According to r²SCAN+rVV10, PbRbCl3 (Pnma, orthorhombic) has an incompressibility of 22 GPa.

At the r²SCAN+rVV10 level, GdSc22TiTe12S24 (Pm) shows an incompressibility of 56 GPa.

According to r2SCAN, CoNi (R-3m) has an incompressibility of 224 GPa.

At the r2SCAN level, Ni6Cu12O (P21/m) shows an incompressibility of 164 GPa.

According to r2SCAN, CdZr2O (P6_3/mmc, hexagonal) has an incompressibility of 125 GPa.

According to r2SCAN, GaLi2 (P6/mmm, hexagonal) has an incompressibility of 36 GPa.

According to r2SCAN, RaCoAl4 (Pmma) has an incompressibility of 56 GPa.

According to r²SCAN+rVV10, wurtzite AlN has an incompressibility of 212 GPa. Experiment gives AlN (P63mc) a bulk modulus of 211 GPa.

According to r2SCAN, Ba2C3 (Pnnm, orthorhombic) has an incompressibility of 50 GPa.

At the r2SCAN level, Sc2MgSe4 (Cmcm, orthorhombic) shows an incompressibility of 64 GPa.

According to r²SCAN+rVV10, Mg6Th4Na2CsP6N4F (I4/mmm, tetragonal) has an incompressibility of 65 GPa.

At the PBEsol level, Sc5CoSe5 (C2/m, monoclinic) shows an incompressibility of 73 GPa.

According to r2SCAN, PtCdZn2 (I4/mmm) has an incompressibility of 133 GPa.

At the r2SCAN level, Al17O21N3 (P1, triclinic) shows an incompressibility of 223 GPa.

According to r²SCAN+rVV10, KPb4As3O12 (P6_3, hexagonal) has an incompressibility of 47 GPa.

At the r2SCAN level, MoBi6O12 (R-3, rhombohedral) shows an incompressibility of 69 GPa.

At the r²SCAN+rVV10 level, In8SeS5Cl6 (Cm, monoclinic) shows an incompressibility of 26 GPa.

At the r²SCAN+rVV10 level, YSc2Ge6SbTe12 (C2/m) shows an incompressibility of 37 GPa.

According to r²SCAN+rVV10, In32GeBi30Te (Cm, monoclinic) has an incompressibility of 35 GPa.

At the r2SCAN level, AuTa2B (Cmcm, orthorhombic) shows an incompressibility of 246 GPa.

According to r²SCAN+rVV10, CuY6Cs5Se6S6 (P321, trigonal) has an incompressibility of 33 GPa.

According to r2SCAN, Ga5SbAs4 (I-4, tetragonal) has an incompressibility of 68 GPa.

According to r2SCAN, Nb3TiO4 (P-3m1, trigonal) has an incompressibility of 240 GPa.

At the r2SCAN level, Rh2Lu2CaGeSi2 (Cmcm, orthorhombic) shows an incompressibility of 104 GPa.